| compound | space group | system | observed | functional | result |
|---|---|---|---|---|---|
| rock-salt cesium hydride | Fm-3m, cubic | - | volume 32.40 Å³/atom (diffraction) | r2SCAN+rVV10 | volume 31 Å³/atom |
| Ba2LuNbO6 | I4/m, tetragonal | - | - | HSE06 hybrid DFT | volume 15 Å³/atom |
| Li2TiS2 | P-3m1, trigonal | double counting: following, kelvin: 600 | - | PBEsol+DMFT at 600 K, paramagnetic | paramagnetic DFT+DMFT gap 0.3 eV; max. long-lived local moment mz (DMFT, PM phase) 1.9 μB; largest DMFT instantaneous local moment m_inst along the spin quantisation axis 2.08 μB |
| SrCo2H6 | P4/mmm, tetragonal | - | - | r2SCAN meta-GGA | volumetric mass density 4.28 g/cm3; formation energy with respect to competing phases 191 meV per atom; cohesive energy (E_coh) 2.90 eV per atom; D(EF) 0.09 per eV per atom |
| NaCuMnO4 | Imma, orthorhombic | - | - | r2SCAN+U | magnetic moment per atom 0.1 μB per atom |
| SrFeAlO4 | C2/m | - | - | r2SCAN+U+rVV10 | E_f -2.6 eV per atom |
| CsI3 (cesium triiodide) | Cmcm, orthorhombic | - | CsI3 (Pnma): formation enthalpy -361.9 kJ/mol, or -0.9377 eV/atom (298.15 K, National Bureau of Standards evaluation of measurements) | GGA-PBE | E_f -0.8 eV per atom |
| Rb2AgCuF6 | Fm-3m | - | - | r2SCAN meta-GGA | magnetic moment per atom 0.0 μB per atom |
| GaAl2BO6 | Pmn2_1, orthorhombic | - | - | HSE06 hybrid DFT | theoretical bandgap energy 6.5 eV |
| Li3LuF6 | P-31c | - | - | r2SCAN meta-GGA | volumetric mass density 4.25 g/cm3; formation energy with respect to competing phases 156 meV per atom; cohesive energy (E_coh) 4.95 eV per atom |
| Fr2PdBr4 | P42/mnm | - | - | r2SCAN+rVV10 | E_f -1.3 eV per atom |
| Cs2NaLaAs2 | Ibam, orthorhombic | - | - | mBJ | theoretical Eg^dir − Eg (mBJ) 0.02 eV |